Calculated properties

At the r2SCAN+rVV10 level, cubic PtSn (Pm-3m) shows a computed band gap of 0.00 eV. Measurements on PtSn (B8_1, P63/mmc) find a band gap of 0 eV (a metal, no gap). At the DFT-PBEsol level, a L12 MgPt3(110) slab shows a work function of 4.82 eV. At the DFT (r2SCAN) level, CdGa2SnN4 (I-4) shows a shear modulus of 77 GPa and a Young's modulus of 199 GPa. At the DFT (r2SCAN) level, rhombohedral Sr5Ru3H16 (R3m) shows a volume of 12.1 Å³ per atom. According to r2SCAN+rVV10, a tetragonal Er2NiRhSb2(113) slab (P-4m2) (spin polarization neglected) has a surface energy of 1.53 J/m². According to hybrid DFT (HSE06), geikielite (MgTiO3) (R-3) has a volume of 10.2 Å³ per atom. As measured, MgTiO3 (R-3) has a volume of 10.26 Å³/atom (diffraction). According to DFT (r2SCAN), the (230) surface of CaMgCd2S4 (Pc) has a surface energy of 0.51 J/m². According to r2SCAN+rVV10, Bi3ScS6 (R-3) has an elongation of the equilibrium shape of 1.21, a flatness of the equilibrium shape of 1, a share of the equilibrium shape on its main form of face of 50 %, a mean surface energy of the equilibrium shape of 0.45 J/m², a formation energy of a 5 nm particle of -0.739 eV per atom and a sphericity of the equilibrium shape of 0.92. According to r2SCAN+rVV10, tetragonal NaGe3P3 (P4/m) has a net moment of 0.00 μB per atom. At the DFT (r2SCAN) level, monoclinic K2BeSiS4 (P2/c) shows a computed band gap of 3.73 eV. According to a fit to the RPA's screening (on r2SCAN's bands), stannite copper magnesium tin sulfide has an inverse range of the screening of 1.24 Å⁻¹. According to r2SCAN+rVV10, orthorhombic CsHf4Ti2Si10Te2 (Pmm2) has a density of 7.02 g/cm³, a cohesive energy of 5.44 eV/atom and a states at Fermi level of 0.26 per eV per atom. At the hybrid DFT (HSE06) level, trigonal LaTiSbO6 (P312) shows a computed band gap of 4.76 eV. At the DFT (r2SCAN) level, ZnS (Pa-3) shows a volume of 18.1 Å³ per atom. As measured, ZnS (4-layer polytype, P63mc) has a volume of 19.81 Å³/atom (diffraction). According to GW (G0W0@r2SCAN), trigonal Ga4Sb3Se4 (P312) (start: r²SCAN) has a computed band gap of 1.29 eV. According to DFT (r2SCAN), Ca2YPt2 (R-3) has a density of 7.43 g/cm³, an energy above competing phases of 30 meV/atom, a cohesive energy of 4.93 eV/atom and a states at Fermi level of 0.49 per eV per atom. At the r2SCAN+U level, cubic Co2Sc3AlO8 (P4_332) (remark: the magnetic order is undecided) shows a net moment of 0.00 μB per atom. At the r2SCAN+rVV10 level, NbSbS2 (R-3m) shows a density of 5.16 g/cm³, an energy above competing phases of 70 meV/atom, a cohesive energy of 4.78 eV/atom and a states at Fermi level of 0.56 per eV per atom. According to r2SCAN+rVV10, a monoclinic (H3O)3Cd3(HCl)3I6ClF2(001) slab (Cm) has a surface energy of 0.06 J/m². At the DFT (r2SCAN) level, rhombohedral Pd5Pt3As16 (R-3) shows a net moment of 0.00 μB per atom. At the hybrid DFT (HSE06) level, rhombohedral InGaSe3 (R3m) shows a computed band gap of 1.17 eV. According to DFT (r2SCAN), a triclinic Ni7Ga2O10(1-13) slab (P-1) has an ionization potential of 4.88 eV. According to DFT (r2SCAN), a monoclinic CuMnS2(001) slab (C2/m) has a work function of 5.69 eV. At the DFT (r2SCAN) level, rhombohedral KBa3Ir6O19 (R3) shows a volume of 14.5 Å³ per atom. At the DFT (r2SCAN) level, PdCuAu3 (Cm) shows an energy of formation of -0.08 eV per atom. At the DFT (r2SCAN) level, RhPdCu2Sn8Sb4 (I4/mmm) shows a density of 7.69 g/cm³, a cohesive energy of 3.35 eV/atom and a states at Fermi level of 0.349 per eV per atom. According to r2SCAN+rVV10, monoclinic SnIr2Te2S (P2_1) has an energy of formation of -0.44 eV per atom. At the DFT (r2SCAN) level, Ba4Ni3O10 (Cmce) shows an energy of formation of -2.02 eV per atom. At the DFT (r2SCAN) level, orthorhombic TlBi2GaO6 (Pcc2) shows a net moment of 0.00 μB per atom. At the DFT (r2SCAN) level, orthorhombic Ti4Si2Te (Cmce) shows a bulk modulus of 125 GPa. According to r2SCAN+rVV10, harmonic, TlGaO2(OH)2 (Cm) has a lowest optical phonon at Γ (negative if imaginary) by r2SCAN of 83 cm⁻¹, a highest phonon at Γ without the LO shift by r2SCAN of 2815 cm⁻¹, a lowest phonon among the waves that double the cell (negative if imaginary) by r2SCAN of 25 cm⁻¹, a most imaginary phonon (negative, or 0 if there is none) by r2SCAN of 0 cm⁻¹, a top of the phonon spectrum by r2SCAN of 3009 cm⁻¹ and a mean phonon frequency by r2SCAN of 637 cm⁻¹. According to DFT (r2SCAN), Y2Ti2Ge2N (I4/mmm) has a net moment of 0.19 μB per atom.